First-principles data

Calculations on Ge2Sn4SiC [No. 38] (uniaxial [100] strain of +1.6%, laterally clamped) with r²SCAN (remark: without LO-TO splitting) yield a highest-frequency Γ mode without LO–TO splitting of 486 1/cm.

With PBEsol+U, we obtain for MgNb2O6 [C2/m] (remark: doubtful) a harmonic mean of the directional hole effective masses of 2.566 mₑ.

Calculations on Cd5HgZn2S8 [No. 156] with r²SCAN yield a cell volume per atom of 24.0 Å^3/atom.

Calculations on Ca3As2P [P-62m] with PBEsol yield a C33 of 102.3 GPa, a C44 of 34.72 GPa, a VRH Poisson's ratio of 0.242, a polycrystalline longitudinal sound velocity of 5.369 km s⁻¹, a transverse elastic wave velocity in the polycrystal of 3.133 km s⁻¹ and a θD^el of 355.2 K.

With LDA, we obtain for MoW2 [Cmme] (on the lattice of TaW2) an electronic DOS in a window of about ±0.2 eV centered on the Fermi energy of 0.560 states/eV per atom.

Calculations on Na2CdSTe [No. 156] with PBEsol yield a bulk modulus B of 28 GPa.

With evGW0@r2SCAN, we obtain for SrZrN2 [P4/nmm] (on the lattice of SrTiN2) a calculated Eg^dir of 2.135 eV.

Calculations on V5Ga [No. 10] with LDA yield an electronic DOS in a window of about ±0.4 eV centered on the Fermi energy of 1.077 states/eV per atom.

Calculations on V8Pd [No. 139] (3 GPa) with HSE06 yield an electronic DOS in a window of about ±0.2 eV centered on the Fermi energy of 0.712 states/eV per atom.

Calculations on L12 LaPb3 [Pm-3m] with r²SCAN yield an electronic DOS in a window of about ±0.4 eV centered on the Fermi energy of 0.564 states/eV per atom, an isotropic shear modulus μ (Hill approximation) of 23.53 GPa, a VRH-averaged elastic modulus E of 61.40 GPa, a C11 of 74.76 GPa, a C12 of 41.31 GPa and a C44 of 29.57 GPa.

Calculations on ScNbO4 [No. 12] (+0.8% (001) biaxial strain) with HSE06 yield a calculated Eg^dir of 5.377 eV, an elastic strain energy of 1.962 meV per atom and an average in-plane stress (σxx + σyy)/2 (tensile > 0) of 2.839 GPa. In the lab, ScNbO4 (P2/c) shows an optical gap of 4.8 eV (from a fit with excitons, not a Tauc plot, at room temperature, by diffuse reflectance, on a powder).

With WC, we obtain for CaZn2H3O3F3 [No. 8] (remark: doubtful: it includes the strain energy of another functional's geometry) a CaHOF–ZnHOF mixing energy (R3m endmembers as reference) of 2.116 meV per atom.

With PBEsol, we obtain for TiNbSnC [No. 164] a lowest q = 0 optical phonon frequency ν_opt (minus sign if imaginary) of 73.56 1/cm, a phonon contribution to the basal-plane electrical resistivity at 300 K of 14.04 μΩ-cm, a c-axis ρe-ph at 300 K of 71.43 μΩ-cm, a dimensionless electron–phonon coupling λel-ph of 0.376 and an electron mean free path at 300 K of 6.994 nm.

With PET-MAD-S 1.6 (machine-learned potential), we obtain for NaLi3TiS4 [P-43m] an isotropic shear modulus μ (Hill approximation) of 12.25 GPa, a VRH-averaged elastic modulus E of 31.46 GPa, a C11 of 49.31 GPa, a C12 of 11.78 GPa, a C44 of 9.15 GPa and a VRH Poisson's ratio of 0.284.

Calculations on GdNbO4 [No. 13] with PBEsol yield an average of the 6 shortest interatomic distances from the Nb site of 2.024 Å.

Calculations on SrAg2GaAl [Imm2] with PBEsol yield a polycrystalline longitudinal sound velocity of 3.778 km s⁻¹, a transverse elastic wave velocity in the polycrystal of 1.702 km s⁻¹ and a θD^el of 205.7 K.

With LDA, we obtain for YScInN3 [No. 107] (+1.6% (001) biaxial strain, out-of-plane dimension fixed) an elastic strain energy of 8.289 meV per atom and an average in-plane stress (σxx + σyy)/2 (tensile > 0) of 6.297 GPa.

With r²SCAN, we obtain for SnSiO4 [Cmmm] (-1% uniaxial strain along [001]) an a-axis length of 6.282 Å, a length of lattice vector b of 6.437 Å, a c-axis length of 2.921 Å, a calculated density of 5.927 g/cm³, a ⟨dNN⟩ of 1.832 Å and a min. O–1NN distance of 1.759 Å.

Calculations on Mg2Hg4TeSSe4 [C2/m] with PET-MAD-S 1.6 (machine-learned potential) yield a lowest q = 0 optical phonon frequency ν_opt (minus sign if imaginary) of -89.70 1/cm.

Calculations on karelianite (V2O3) (+1.6% uniaxial deformation along [0001]) with r²SCAN yield an a-axis length of 4.945 Å, a c-axis length of 14.24 Å, a calculated density of 4.954 g/cm³, a ⟨dNN⟩ of 1.973 Å, a min. O–1NN distance of 1.973 Å and a distance from oxygen to the furthest atom in its first coordination sphere of 2.069 Å. Experimentally, unstrained V2O3 (corundum, R-3c) has a = 4.955 Å and a density of 4.87 g/cm³ (given as specific gravity).

Calculations on ZrGa2 [No. 63] with PBEsol yield an electronic DOS in a window of about ±0.2 eV centered on the Fermi energy of 0.605 states/eV per atom.

With RPA@r2SCAN, we obtain for Rb4TeSe [No. 123] an E_form of -1.23 eV atom⁻¹.

With PBEsol, we obtain for CsAgBr2 [No. 166] (remark: doubtful) a harmonic mean of the directional hole effective masses of 1.069 mₑ.

With HSEsol, we obtain for MgYPd2 [P4/mmm] a cell volume per atom of 18.3 Å^3/atom.